DFT (r2SCAN) run on L12 Cu3Au (Pm-3m) finished: cell volume per atom = 13 Å^3/atom [experiment: volume = 13.08 Å³/atom (diffraction)]
DD-RSH-CAM run on BiCuOSe (P4/nmm), on the r2SCAN structure finished: calculated smallest direct gap = 1.37 eV
PBE+D3 run on CsNbB2O6 (Pmn21) finished: unit-cell edge length a = 7.598 Å, b-axis lattice constant = 4.011 Å, cell parameter along the c axis = 9.774 Å [experiment: a = 7.527, b = 3.988, c = 9.717 Å (diffraction, on the paper's own axes)]
optB86b-vdW run on PrScO3 (Pnma) finished: formation energy = -3.7 eV per atom